Computed values

In the lab, Ga (Cmce) shows a = 4.523, b = 7.661, c = 4.524 Å (diffraction, on the paper's own axes) and a density of 5.904 g/cm³ (orthorhombic). At the DFT-PBEsol level, gallium-I shows a lattice constant a of 4.510 Å, a unit-cell parameter b of 7.578 Å, a c of 4.467 Å, a theoretical density of 6.067 g/cm³, a mean NN distance of 2.482 Å and a shortest Ga–X distance (X in the first shell) of 2.482 Å.